DFT results

crystal; space group; system; method; remark; magnetization M [μB per atom]; experiment
VO2(R); -; -; DFT (PBEsol); -; 0.3; -
CrMo2O8; P-3m1; -; rev-vdW-DF2; -; 0.2; -
CrSc3N4; P2/c; on the lattice of Sc3MoN4; r2SCAN meta-GGA; -; 0.4; -
Mn2CrI6; C2/m; +1% biaxial strain in the (001) plane, other dimensions held; HSE06 hybrid DFT; -; 1.6; -
FeLi4P2; Immm; -; DFT (PBEsol); -; 0.4; -
Fe2La3N6; I4/mmm; -; r2SCAN meta-GGA; -; 0.6; -
GaNi2BiO6; R3; -3.6% biaxial strain in the (11-20) plane; DFT (PBEsol); -; 0.2; -
NiLaO6Br; P312; -; LDA+U; not the ground state; 0.2; -
HgCo2RhSc4; R-3m; -2.4% biaxial strain in the (0001) plane; HSE06 hybrid DFT; -; 0.3; -
Ga4Ru3Mn; P4/mmm; -; rMS-RPBEl; -; 0.4; -
Ni5Fe; P4/mmm; -; EV93; -; 1.0; -
WIr2Co; Ama2; -; SCAN; -; 0.3; -
IrFeMoGe; F-43m; -; DFT-LDA; not the ground state; 0.5; -
PtCoMg4Ba2; Amm2; Amm2 order with 44% unlike pairs; SOGGA11; -; 0.1; -
Ni4PtRh5; P3m1; -2.4% uniaxial strain along [0001]; DFT (PBEsol); -; 0.3; -
Cd5IrFe4; P4/mmm; -; DFT (PBEsol); -; 1.0; -
IrCr5; P4/mmm; +3% biaxial strain in the (001) plane; DFT (PBEsol); doubtful; 0.3; -
Ni2PdPt2Co3; Pmmm; +2.4% uniaxial strain along [001], other dimensions held; DFT (PBEsol); -; 1.0; -
Pd2NpSi2; I4/mmm; -; rMS-RPBEl; not the ground state; 0.7; -
CrZn; P4/nmm; spins up-up-down-down; rMS-RPBEl; -; 0.0; -
Ni3Ag5; Amm2; -; r2SCAN meta-GGA; -; 0.2; -
NiCu3Pd4Mn; Fmm2; at 2 GPa; DFT (PBEsol); -; 0.5; -
Pt2MnSc; P4/mmm; -3.6% biaxial strain in the (001) plane; TM; -; 0.9; -
VCl3; -; sheet, on the lattice of TiCl3; DFT-LDA; -; 0.5; -
Mn2UGe2; I4/mmm; +2.4% biaxial strain in the (001) plane; r2SCAN meta-GGA; -; 2.1; Mn2UGe2 (I4/mmm): net moment 1.2 μB/atom (roughly, at a low temperature, by pulsed-field magnetisation, on a single crystal)
Sc4Mn4PbSi3; I4mm; spins ferromagnetic; optB88-vdW; -; 0.7; -
Co9B2Ge4; I-42m; +4.5% uniaxial strain along [001], other dimensions held; r2SCAN meta-GGA; -; 0.5; -
Sn4Mn4YLa2; Immm; at 2 GPa; HSE06 hybrid DFT; not the ground state; 1.6; -
ZnMnLa2As2Se2; P-4m2; -; DFT (PBEsol); not the ground state; 0.0; -
Mn5Au6; Immm; -; r2SCAN meta-GGA; not the ground state; 2.0; -
ZnRh2Fe; P4/mmm; -; r²SCAN+rVV10; -; 1.1; -
Al6CuCo5; Cmmm; -; HSE06 hybrid DFT; -; 0.4; -